Calculated properties

With DFT (r2SCAN), we obtain for Ba1 In2 Ir1 [Cmcm] a density of states within about 0.2 eV of the Fermi energy of 0.479 states/eV per atom.

With DFT (r2SCAN), we obtain for Ag1 Sn1 [I4/m] a density of states within about 0.2 eV of the Fermi energy of 0.362 states/eV per atom.

Calculations on an In8 Sr1(100) slab [I4/mmm] (19.6 Å thin film) with BEEF-vdW (remark: doubtful: the cells may differ in a second way, such as a distortion that only some of them made, so their differences needn't come from the stated change) yield a density of states within about 0.2 eV of the Fermi energy of 0.517 states/eV per atom.

With hybrid DFT (HSE06), we obtain for Ag1 Au2 In1 Mg2 Y3 [Amm2] a density of states within about 0.2 eV of the Fermi energy of 0.554 states/eV per atom.

With BEEF-vdW, we obtain for a C3 La2 Mo1 W1(010) slab [Cm] (8.5 Å thin film) a density of states within about 0.2 eV of the Fermi energy of 0.525 states/eV per atom.

With DFT-PBEsol, we obtain for a (100) film of SrMgAg5 (about 7 Å thick, with Au for the outermost Ag) (remark: doubtful) a density of states within about 0.2 eV of the Fermi energy of 0.392 states/eV per atom.

Calculations on a (110) thin film of Al1 Au2 (approximately 10 Å thick) with hybrid DFT (HSE06) yield a density of states within about 0.2 eV of the Fermi energy of 0.200 states/eV per atom.

With hybrid DFT (HSE06), we obtain for a Sc1 Sn1 Zn1(010) slab [Pnma] (4.3 Å thin film) a density of states within about 0.2 eV of the Fermi energy of 0.717 states/eV per atom.

With vdW-DF2, we obtain for the (10-10) surface of Zr2Ni4InGa [P-3m1] (7.2 Å film) a density of states within about 0.2 eV of the Fermi energy of 0.753 states/eV per atom.

Calculations on an Ag6 Al1(0001) slab [R-3] (11.6 Å thin film) with DFT (r2SCAN) yield a density of states within about 0.2 eV of the Fermi energy of 0.333 states/eV per atom.

Calculations on the (010) surface of Mg2YAu [Cmcm] (15.2 Å film) with DFT (r2SCAN) yield a density of states within about 0.2 eV of the Fermi energy of 0.558 states/eV per atom.

Calculations on an In2 Ir1 Rh1(110) slab [Fm-3m] (9.1 Å thin film) with hybrid DFT (HSE06) (remark: doubtful) yield a density of states within about 0.2 eV of the Fermi energy of 0.355 states/eV per atom.

Calculations on a Rh1 Sm1(110) slab [Pm-3m] (4.8 Å thin film) with PBEsol+SOC yield a density of states within about 0.2 eV of the Fermi energy of 5.069 states/eV per atom, a highest spin moment of any atom of 5.364 μB and a largest magnitude of the atomic orbital moment μ_L of 1.978 μB.

Calculations on an Ag1 Co3 Nb2(010) slab [Ama2] (8.3 Å thin film) with hybrid DFT (HSE06) yield a density of states within about 0.2 eV of the Fermi energy of 0.670 states/eV per atom.

As measured, As1 S1 U1 (P4/nmm) has an ordered moment of 1.24 μB (for U, 4 K, neutron powder diffraction). Calculations on As1 S1 U1 [P4/nmm] with DFT (r2SCAN) yield a density of states within about 0.2 eV of the Fermi energy of 0.605 states/eV per atom, a spin polarization ratio near the Fermi energy of 75.30 % and a highest spin moment of any atom of 2.509 μB.

With hybrid DFT (HSE06), we obtain for the (110) surface of CaIr2Sn2 [P4/nmm] (6.5 Å film) a density of states within about 0.2 eV of the Fermi energy of 0.377 states/eV per atom.

With DFT (LDA), we obtain for the (100) surface of SrAg2Bi2 [P4/nmm] (9.5 Å film) a density of states within about 0.2 eV of the Fermi energy of 0.394 states/eV per atom.

Calculations on the (11-20) surface of La2CoMnO6 [R-3] (8.2 Å film) with DFT-PBEsol yield a density of states within about 0.2 eV of the Fermi energy of 0.497 states/eV per atom, a spin polarization ratio near the Fermi energy of -72.84 % and a highest spin moment of any atom of 2.620 μB.

Calculations on a Bi2 Ca1 In3(001) slab [C2/c] (17.9 Å thin film) with DFT-PBEsol (remark: doubtful: the cells may differ in a second way, such as a distortion that only some of them made, so their differences needn't come from the stated change) yield a density of states within about 0.2 eV of the Fermi energy of 0.468 states/eV per atom.

With HSE12s, we obtain for the (100) surface of La5IrGa2 [Pbam] (15.8 Å film) a density of states within about 0.2 eV of the Fermi energy of 0.858 states/eV per atom.

With DFT-PBEsol, we obtain for a (110) thin film of Au8 Sb1 (approximately 13 Å thick) a density of states within about 0.2 eV of the Fermi energy of 0.393 states/eV per atom.

Calculations on a (11-20) thin film of As1 Pd2 Te1 (t ≈ 8 Å, outermost Te atoms replaced with S) with hybrid DFT (HSE06) (remark: doubtful) yield a density of states within about 0.2 eV of the Fermi energy of 0.316 states/eV per atom.

Calculations on the (001) surface of Au3Ag4 [C2/m] (12.5 Å film) with r²SCAN-L (remark: doubtful) yield a density of states within about 0.2 eV of the Fermi energy of 0.251 states/eV per atom.

With DFT (r2SCAN), we obtain for the (110) surface of Sc4CoCu3 [P4/mmm] (4.5 Å film) a density of states within about 0.2 eV of the Fermi energy of 0.863 states/eV per atom, a spin polarization ratio near the Fermi energy of -18.01 % and a highest spin moment of any atom of 1.172 μB.

Calculations on a Ba1 In6 Pt4(001) slab [I-42m] (14.9 Å thin film) with DFT (r2SCAN) yield a density of states within about 0.2 eV of the Fermi energy of 0.479 states/eV per atom.

Calculations on Bi1 Sc5 [Cmmm] with DFT-PBEsol yield a density of states within about 0.2 eV of the Fermi energy of 1.557 states/eV per atom, a modulus of rigidity (Hill average) of 29.56 GPa, an aggregate Young's modulus Y (VRH) of 76.44 GPa, a Poisson's ratio from the Hill-averaged bulk and shear moduli of 0.293, a longitudinal acoustic velocity (polycrystalline average) of 4.422 km/s and a polycrystalline shear wave velocity of 2.392 km/s.

With PBEsol+SOC, we obtain for S2 Se2 Sn1 V1 [P2/m] a density of states within about 0.2 eV of the Fermi energy of 0.574 states/eV per atom, a highest spin moment of any atom of 0.849 μB and a largest magnitude of the atomic orbital moment μ_L of 0.026 μB.

Calculations on a Po1 Ti1(10-10) slab [P6_3/mmc] (12.9 Å thin film) with hybrid DFT (HSE06) yield a density of states within about 0.2 eV of the Fermi energy of 0.308 states/eV per atom.

With MS1, we obtain for a Cu2 Ni1 Sr1(11-20) slab [R3m] (10.3 Å thin film) a density of states within about 0.2 eV of the Fermi energy of 0.513 states/eV per atom.

With PBEsol+SOC, we obtain for a (001) film of Sc3Se (about 8 Å thick, with In for the outermost Sc) a density of states within about 0.2 eV of the Fermi energy of 0.783 states/eV per atom.

With DFT-PBEsol, we obtain for the (10-10) surface of NiIn6Bi2 [P-62m] (20.6 Å film) (remark: doubtful) a density of states within about 0.2 eV of the Fermi energy of 0.471 states/eV per atom.

With DFT-PBEsol, we obtain for an Ag1 Cu2 Ga1 Sc4(10-10) slab [R-3m] (6.7 Å thin film) a density of states within about 0.2 eV of the Fermi energy of 0.986 states/eV per atom.